{"formula": "Zn3HgSe4", "sg": "#156", "xc": "DD-RSH-CAM", "calculated band gap [eV]": 1.6}
{"formula": "MoHfC2", "sg": "#160", "xc": "DFT (PBEsol)", "calculated band gap [eV]": 0.0}
{"formula": "Ti2CO", "sg": "#164", "xc": "HSE06 hybrid DFT", "calculated band gap [eV]": 0.0}
{"formula": "AlGa4P5", "sg": "#44", "xc": "DFT (PBEsol)", "calculated band gap [eV]": 1.5}
{"formula": "PbCsO6I", "sg": "#149", "case": "at 20 GPa", "xc": "HSE06 hybrid DFT", "calculated band gap [eV]": 2.6}
{"formula": "chalcopyrite zinc silicon nitride", "case": "-1.2% biaxial strain in the (001) plane", "xc": "DD-RSH-CAM", "calculated band gap [eV]": 5.5}
{"formula": "ScZnCuSe3", "sg": "#8", "case": "on the lattice of CuZnGaSe3", "xc": "HSE06 hybrid DFT", "calculated band gap [eV]": 2.2}
{"formula": "Al3GaN4", "sg": "#215", "xc": "HSE06 hybrid DFT", "calculated band gap [eV]": 4.7, "experiment": "Al3GaN4 (alloy, P63mc): band gap 5.2 eV (film, doped, 295 K, photoluminescence)"}